Simulation summary

Calculations on KRb3AuICl2 (space group Pm) with TM yield a calculated smallest direct gap of 3.144 eV.

Calculations on Sr<sub>2</sub>PbO<sub>4</sub> (space group P2<sub>1</sub>/m, No. 11) with HSE06 (remark: doubtful: it includes the strain energy of another functional's geometry) yield a formation energy of -1.87 eV/atom. Measurements on Sr2PbO4 (Pbam) find a formation enthalpy of -1565 kJ/mol (powder, 298.15 K, isoperibol solution calorimetry in 6M HCl).

Calculations on SnGe4C (space group I-4m2) with PBEsol yield a volume of 20.5 Å³/atom.

Calculations on BeCd<sub>2</sub>Zn<sub>2</sub>Te<sub>5</sub> (space group R3m, No. 160) with r2SCAN yield a formation energy of -0.49 eV/atom.

Calculations on Sc<sub>2</sub>CH<sub>2</sub> (space group P-3m1, No. 164) ((0001) in-plane biaxial strain of -0.5%) with PBEsol yield a density of states within about 0.2 eV of the Fermi level of 0.143 states/eV per atom, an energy relative to the unstrained cell of 0.475 meV/atom and a mean in-plane stress, positive in tension of -1.494 GPa.

Calculations on Pd<sub>7</sub>Cd (space group Fm-3m, No. 225) (-2.4% [110] uniaxial strain) with MACE-MPA-0 (machine-learned potential) (remark: without LO-TO splitting) yield a highest zone-center phonon frequency of 211 cm-1.

With PBEsol, we obtain for ordered Hf<sub>0.5</sub>Ti<sub>0.5</sub>Mn<sub>2</sub> (space group F-43m, No. 216) (remark: without LO-TO splitting) a highest zone-center phonon frequency of 367 cm-1.

Calculations on ordered Sr<sub>1.75</sub>Ca<sub>0.25</sub>P (space group R3m, No. 160) with HSE06 yield a density of states within about 0.4 eV of the Fermi level of 0.388 states/eV per atom.

With PBEsol, we obtain for Hg2IrCu3 (space group R-3m) a volume of 14.9 Å³/atom.

Calculations on Ba<sub>3</sub>Pd<sub>3</sub>Zn<sub>3</sub>GaSi<sub>2</sub> (space group Cm, No. 8) with vdW-DF-cx yield a density of states within about 0.4 eV of the Fermi level of 0.583 states/eV per atom.

Calculations on ScSiTe<sub>3</sub> (space group P-31m, No. 162) with HSE06+D3(BJ) yield an elastic constant C13 of 15.07 GPa, an elastic constant C33 of 44.45 GPa, an elastic constant C44 of 18.30 GPa and a Poisson's ratio (Hill average) of 0.216.

With r2SCAN, we obtain for Sn2OFBr (space group Cmme) (+3.6% shear strain between [010] and [001]) a lowest optical phonon at the zone centre (negative if imaginary) of 48.91 cm⁻¹, a mean electronic relative permittivity of 5.502 and a long-wavelength refractive index (mean over directions) of 2.346.

With rev-vdW-DF2, we obtain for Sc3RuAg2 (space group P4/mmm) (+1% uniaxial strain along [001]) a volume of 18.5 Å³/atom.

Calculations on B7NP6 (space group I-4m2) with PET-MAD-S 1.6 (machine-learned potential) yield a volume of 10.9 Å³/atom.

With WC, we obtain for La<sub>2</sub>Ag (space group I4/mmm, No. 139) (remark: doubtful) a density of states within about 0.2 eV of the Fermi level of 1.358 states/eV per atom.

Calculations on ZnPSe<sub>2</sub>S (space group P-1, No. 2) with r2SCAN+D3(BJ) yield a mean electron effective mass of 0.24 m_e.